DFT results

- Ir2S3 (R-3c, no. 167): r²SCAN vibrational free energy F_vib at T = 50 K 51 meV atom⁻¹, vibrational free energy F_vib at T = 100 K 50 meV atom⁻¹, vibrational free energy F_vib at T = 200 K 39 meV atom⁻¹, vibrational free energy F_vib at T = 298 K 19 meV atom⁻¹, vibrational free energy F_vib at T = 600 K -80 meV atom⁻¹, vibrational free energy F_vib at T = 1000 K -268 meV atom⁻¹
- Ag2PbGeS4 (Ama2): r²SCAN Kurtz–Perry effective second-harmonic generation coefficient d_KP 19.1 pm/V, maximum SHG coefficient d for parallel pump and harmonic polarizations 31.0 pm/V, Miller coefficient 0.063 pm/V
- Sc2S3 (C2/c, no. 15): HSE06 + spin-orbit coupling equilibrium electron-hole pair density of the undoped crystal at 900 K 5.1e+14 cm⁻³
- MgMnGe2O6 (C2/c, no. 15), at 600 K: r2SCAN+U phonon frequency below which 50% of the heat is carried 67 cm^-1, phonon frequency below which 90% of the heat is carried 214 cm^-1
- Cs2Pb(NO3)2Cl2 (I4_1/amd, no. 141), holes: HSE06 + spin-orbit coupling Seebeck coefficient S at T = 600 K and doping concentration 1e+18 cm⁻³ 524 uV/K, Seebeck coefficient S at T = 600 K and doping concentration 1e+19 cm⁻³ 326 uV/K, Seebeck coefficient S at T = 600 K and doping concentration 1e+20 cm⁻³ 133 uV/K
- AgMgAsO4 (I-4): r²SCAN (remark: signs depend on the cell's orientation) piezoelectric coefficient e14 -0.17 C/m2, piezoelectric coefficient e15 -0.04 C/m2, piezoelectric coefficient e31 -0.01 C/m2, piezoelectric coefficient e36 -0.30 C/m2
- GdV(PO4)2 (C2, no. 5): r2SCAN+U (remark: without LO-TO splitting) highest Γ-point phonon frequency 1153 cm^-1
- orthorhombic PdSe2 (Pbca, no. 61), electrons: r2SCAN + spin-orbit coupling (remark: The undoped crystal's own electrons and holes change the coefficient by 10 μV/K or more up to 10²⁰ per cm³ at 300 K, up to 10²⁰ at 600 K and up to 10²⁰ at 900 K, and the second set's often at heavier doping and lower temperature too. Those values hang on the overlap, and on giving electrons and holes the same relaxation time. r2SCAN can close a real gap. HSE06 gives these bands a gap of 0.57 eV) Seebeck coefficient S at T = 300 K and doping concentration 1e+18 cm⁻³ -45 uV/K, Seebeck coefficient S at T = 300 K and doping concentration 1e+19 cm⁻³ -66 uV/K, Seebeck coefficient S at T = 300 K and doping concentration 1e+20 cm⁻³ -111 uV/K, Seebeck coefficient S at T = 300 K and doping concentration 1e+21 cm⁻³ -35 uV/K
- NiV2Te2O10 (P-1, no. 2): r2SCAN+U V/N 12 Å³ per atom; vs measured: volume 11.92 Å³/atom (293 K, diffraction)
- Ba4In2Se2S5 (P4/mbm, no. 127): r2SCAN and r2SCAN+rVV10 static dielectric constant 13
- BiTa7O19 (P-6c2, no. 188): r²SCAN vibrational free energy F_vib at T = 50 K 68 meV atom⁻¹, vibrational free energy F_vib at T = 100 K 66 meV atom⁻¹, vibrational free energy F_vib at T = 200 K 56 meV atom⁻¹, vibrational free energy F_vib at T = 298 K 39 meV atom⁻¹, vibrational free energy F_vib at T = 600 K -51 meV atom⁻¹, vibrational free energy F_vib at T = 1000 K -224 meV atom⁻¹
- BaCa2Te3 (P-3m1): r2SCAN + spin-orbit coupling σ/τ (undoped, 900 K) 0.00058 ×10¹⁸ per Ω m s
- orthorhombic perovskite LaInO3, holes: r2SCAN + spin-orbit coupling Seebeck coefficient S at T = 900 K and doping concentration 1e+18 cm⁻³ 821 uV/K, Seebeck coefficient S at T = 900 K and doping concentration 1e+19 cm⁻³ 623 uV/K, Seebeck coefficient S at T = 900 K and doping concentration 1e+20 cm⁻³ 425 uV/K, Seebeck coefficient S at T = 900 K and doping concentration 1e+21 cm⁻³ 235 uV/K
- AgCr2S4 (Fd-3m, no. 227): r²SCAN (remark: without LO-TO splitting) highest Γ-point phonon frequency 369 cm^-1
- HgZnS2 (Cm, no. 8): r²SCAN position of the strongest infrared absorption band 233 cm^-1, band strength A of the most intense IR absorption 398 km/mol, sum of IR intensities 1327 km/mol, maximum polar LO phonon wavenumber 328 cm^-1
- Cu2FeSnS4 (P-42m, no. 111): r²SCAN vibrational free energy F_vib at T = 50 K 36 meV atom⁻¹, vibrational free energy F_vib at T = 100 K 33 meV atom⁻¹, vibrational free energy F_vib at T = 200 K 15 meV atom⁻¹, vibrational free energy F_vib at T = 298 K -13 meV atom⁻¹, vibrational free energy F_vib at T = 600 K -139 meV atom⁻¹, vibrational free energy F_vib at T = 1000 K -367 meV atom⁻¹